DFT results

PET-OMat-S (machine-learned potential) run on IrCo4Al7 intermetallic [#47], +1% biaxial strain in the (001) plane, other dimensions held finished: strain energy Es = 3.411 meV/atom, mean in-plane stress σ∥ (positive = tensile) = 3.583 GPa
PET-MAD-S 1.6 (machine-learned potential) run on Al2AsSb [P3m1] finished: bulk modulus B = 59 GPa
WC run on low quartz (SiO2) finished: V/N = 12.2 Å³/atom [observed: volume = 12.57 Å³/atom (diffraction)]
r2SCAN meta-GGA run on ordered Cd0.5Mg0.5Ga2O4 [#216] finished: calculated band gap Eg = 2.92 eV
WC+SOC run on L1₂-ordered AgPt3 (remark: doubtful) finished: mean density of states in a window of roughly ±0.2 eV centred on EF = 0.956 states/eV per atom
PET-MAD-S 1.6 (machine-learned potential) run on Si6CGe5 [#156], -3% biaxial strain in the (0001) plane finished: V/N = 18.5 Å³/atom
PET-OMat-S (machine-learned potential) run on KMoAsCl2 [P-6m2] finished: enthalpy of formation = -0.87 eV/atom
DFT (PBEsol) run on ordered ZnS0.625Se0.375 [#156] finished: me* = 0.14 m_0
r2SCAN meta-GGA run on face-centered cubic Al, at 3 GPa finished: cell parameter a = 3.950 angstrom, mass density = 2.909 g/cm³, mean distance to the closest neighbouring atom = 2.793 angstrom, minimum first-shell coordination distance d_min of Al = 2.793 angstrom, longest Al–neighbour distance in the first coordination sphere = 2.793 angstrom, relative volume variation = -2.930 % [observed: Al (Fm-3m) at ambient pressure: density = 2.7 g/cm³ (cast); Al (fcc, Fm-3m) at ambient pressure: a = 4.05 Å (298 K, X-ray diffraction)]
mBJ run on HfTiO4 [P-4m2] finished: calculated lowest direct bandgap = 3.365 eV
DFT (PBEsol) run on rubidium silver oxide RbAgO [#129] (remark: doubtful) finished: one-third of the trace of the high-frequency dielectric tensor = 5.767, directionally averaged long-wavelength refractive index = 2.401
HSE06@PBE run on ReSSe [#2], +1% biaxial strain in the (001) plane finished: calculated lowest direct bandgap = 1.617 eV [observed: unstrained ReSSe (alloy, P-1): optical gap = 1.39 eV (exciton peak in optical absorption)]
DFT (PBE) run on cubic TiO2 [#225] (remark: without LO-TO splitting) finished: maximum zone-center phonon frequency (no LO-TO splitting) = 562 cm^-1 [observed: TiO2 (rutile, P42/mnm): highest zone-centre phonon = 826 cm⁻¹ (single crystal, B2g mode)]
DFT (PBEsol) run on barium silicide BaSi2 [#191], -0.5% uniaxial strain along [1-100] finished: cell parameter a = 4.091 angstrom, lattice parameter c = 5.015 angstrom, mass density = 4.399 g/cm³, mean distance to the closest neighbouring atom = 2.723 angstrom, minimum first-shell coordination distance d_min of Ba = 3.438 angstrom, longest Ba–neighbour distance in the first coordination sphere = 3.454 angstrom [observed: unstrained BaSi2 (P6/mmm): a = 4.39, c = 4.83 Å (diffraction); unstrained BaSi2 (orthorhombic BaSi2 type, Pnma): density = 3.54 g/cm³]
EAM (force field) run on NiAgPt2 intermetallic [#166] finished: V/N = 14.1 Å³/atom
DFT (PBEsol) run on SnWO5 [Amm2], -2% biaxial strain in the (010) plane finished: V/N = 13.6 Å³/atom